Task: estimate the PBEsol result for Y2CrN in R-3m (+1.5% biaxial strain in the (0001) plane).
Answer: magnetic moment 0.81 Bohr magnetons per atom

Q: What does PBEsol give for Cd$_{4}$ZnS$_{4}$Se in No. 160 ((0001)-plane biaxial strain: +1.2%) (remark: without LO-TO splitting)?
A: The highest-frequency Γ mode without LO–TO splitting is 314 cm⁻¹.

Task: estimate the HSE06 result for niobium monoarsenide in No. 129 (at the lattice parameters of HfAs).
Answer: density of electronic states g(E) within roughly 0.2 eV on either side of the Fermi level 0.612 states/eV per atom and mean Fermi velocity ⟨v$_{F}$⟩ 5.293 10⁵ m/s

Q: What does r2SCAN give for stannite Zn$_{2}$CuInS$_{4}$ in No. 121?
A: The mass density is 4.457 g/cc, the average nearest-neighbor distance is 2.335 Å, the lattice constant a is 5.454 Å, the cell length c is 10.96 Å and the average nearest-neighbor distance around Zn (CN = 4) is 2.345 Å.

Task: estimate the LDA+SOC result for zinc-blende InP in F-43m (-1% biaxial strain in the (110) plane).
Answer: V/N 24.4 Å3/atom
When unstrained InP (F-43m) is measured, the volume is 25.03 Å³/atom (diffraction).

Q: What does HSE06 give for TaV$_{5}$Rh$_{2}$ in No. 115 (remark: doubtful: it includes the strain energy of another functional's geometry)?
A: The formation energy from the elements is -0.41 eV atom⁻¹.

Task: estimate the PBEsol result for KTlIn2F4 in Pm (remark: doubtful).
Answer: average ε$_{∞}$ 6.290 and static refractive index n(0) averaged over directions 2.508

Q: What does vdW-DF3-opt1 give for CuZnGe in F-43m (on the lattice of AuZnGe)?
A: The density of electronic states g(E) within roughly 0.2 eV on either side of the Fermi level is 0.367 states/eV per atom and the mean Fermi velocity ⟨v$_{F}$⟩ is 10.11 10⁵ m/s.

Q: What does HSE12s+SOC give for Mg3Ir2RhAl3 in P-62m?
A: The V/N is 15.3 Å3/atom.

Task: estimate the MACE-MPA-0 (machine-learned potential) result for Ga$_{2}$PN in No. 123 (remark: doubtful: the cell and its end members may not have kept one structure).
Answer: enthalpy of mixing ΔH$_{mix}$ from the Fm$\bar{3}$m end members GaN and GaP 272.3 meV/atom

Q: What does HSE06+BSE give for LuAsO4 in I41/a?
A: The n(589 nm) with excitonic effects is 1.990.

Q: What does optPBE-vdW give for Ge2SiC in Pmm2 (+1.5% biaxial strain in the (001) plane) (remark: doubtful: the k-mesh, or the interpolation on it, may be too coarse)?
A: The V/N is 16.9 Å3/atom.

Q: What does HSE06 give for BaMgPH in No. 156?
A: The calculated energy gap is 2.61 eV.

Task: estimate the r2SCAN result for ZnAlNO in No. 26.
Answer: V/N 11.0 Å3/atom

Task: estimate the GW (G0W0 from PBEsol) result for CrRu$_{3}$ in No. 221.
Answer: density of electronic states g(E) within roughly 0.2 eV on either side of the Fermi level 0.914 states/eV per atom and mean Fermi velocity ⟨v$_{F}$⟩ 4.370 10⁵ m/s

Q: What does PBEsol give for Cd$_{2}$Ga$_{2}$O$_{5}$ in No. 160 (remark: without LO-TO splitting)?
A: The highest-frequency Γ mode without LO–TO splitting is 575 cm⁻¹.

Task: estimate the r2SCAN+rVV10 result for NaAg$_{2}$AlF$_{6}$ in No. 148 (remark: doubtful).
Answer: hole effective mass (harmonic mean over directions) 5.265 mₑ

Task: estimate the MACE-MPA-0 (machine-learned potential) result for CoPdNi$_{2}$N in No. 123.
Answer: formation energy from the elements 0.00 eV atom⁻¹

Task: estimate the PBEsol result for BaPdSnSi$_{2}$ in No. 107.
Answer: density of electronic states g(E) within roughly 0.2 eV on either side of the Fermi level 0.354 states/eV per atom

Task: estimate the r2SCAN+rVV10 result for magnesium ditantalate in No. 44.
Answer: calculated minimum direct energy gap 3.538 eV
In experiments on MgTa2O6 (P42/mnm), the optical gap is 4.28 eV (at an unstated temperature, from the absorption edge in transmission, on a single crystal).

Task: estimate the HISS result for MgHg$_{4}$Se$_{2}$Te$_{3}$ in No. 119.
Answer: V/N 31.6 Å3/atom

Task: estimate the r2SCAN result for stannite Ag₂ZnGeS₄.
Answer: V/N 21.4 Å3/atom

Task: estimate the r2SCAN result for RbMg$_{4}$SbBi$_{2}$ in No. 123.
Answer: calculated minimum direct energy gap 1.228 eV

Q: What does PBEsol give for CaAg3Ga in I4mm?
A: The formation energy from the elements is -0.22 eV atom⁻¹.